MACE-MPA-0 (machine-learned potential) gives Pt<sub>10</sub>NiPd [Cm] a V/N of 15.4 Å³ per atom. r²SCAN gives RaAlSiH [P3m1] a V/N of 22.5 Å³ per atom. r2SCAN+SOC predicts that Ti<sub>2</sub>GeN [R-3m] has a V/N of 13.0 Å³ per atom. GGA-PBEsol predicts that VNi<sub>2</sub>Ga [I4/mmm] has a V/N of 11.7 Å³ per atom. Experiment gives VNi2Ga (Fm-3m) a volume of 12.23 Å³/atom (diffraction). GGA-PBEsol predicts that CaAuSb [P6<sub>3</sub>mc] has a V/N of 23.7 Å³ per atom. In the lab, CaAuSb (P63/mmc) shows a volume of 23.85 Å³/atom (diffraction). r²SCAN predicts that ordered TiRu<sub>2</sub>Sn<sub>0.75</sub>Ge<sub>0.25</sub> [Pm-3m] has a V/N of 15.0 Å³ per atom. HISS predicts that Zn<sub>2</sub>Cd<sub>4</sub>S<sub>5</sub>Se [P1] has a V/N of 23.6 Å³ per atom. PET-OMat-S (machine-learned potential) gives Hf<sub>5</sub>MoRu<sub>4</sub> [P4/mmm] a V/N of 17.3 Å³ per atom. MACE-MPA-0 (machine-learned potential) gives MgZn2CoF8 [P-1] a V/N of 12.1 Å³ per atom. EAM (force field) predicts that Cu<sub>3</sub>Al<sub>2</sub> [R-3m] has a V/N of 13.1 Å³ per atom. GGA-PBEsol gives Ti<sub>2</sub>Al<sub>3</sub>Pt<sub>3</sub> [Pmmn] a V/N of 15.1 Å³ per atom. r²SCAN predicts that TaMo [I4/mmm] has a V/N of 16.7 Å³ per atom. MACE-MPA-0 (machine-learned potential) gives FeCo<sub>4</sub>Pd<sub>5</sub>PtCu [Pm] a V/N of 13.6 Å³ per atom. r²SCAN predicts that Ag<sub>4</sub>Al [I4/m] has a V/N of 16.8 Å³ per atom. r²SCAN predicts that YScSi3Ge3 [C2/m] has a V/N of 18.8 Å³ per atom. SevenNet-l3i5 (machine-learned potential) gives BaCa<sub>2</sub>PSb [P4mm] a V/N of 39.5 Å³ per atom. r²SCAN predicts that Sr<sub>2</sub>GeO<sub>4</sub> [Fddd] has a V/N of 16.0 Å³ per atom. WC predicts that Li<sub>2</sub>SrPH [Cmcm] has a V/N of 16.0 Å³ per atom. LDA gives CsK2Br3 [P-3m1] a V/N of 35.1 Å³ per atom. GGA-PBEsol gives Mg2Zn2SSe3 [Cm] a V/N of 23.3 Å³ per atom. HSE gives Nb<sub>2</sub>O<sub>5</sub> [P-1] a V/N of 13.8 Å³ per atom. In experiments on Nb2O5 (C2/c), the volume is 11.91 Å³/atom (diffraction). PET-OMat-S (machine-learned potential) predicts that Sc<sub>6</sub>Se<sub>5</sub> [C2/m] has a V/N of 21.6 Å³ per atom. EAM (force field) gives NiCu2Al2 [Cm] a V/N of 13.9 Å³ per atom. r²SCAN gives Pt<sub>5</sub>S<sub>4</sub> [P2<sub>1</sub>/c] a V/N of 16.9 Å³ per atom.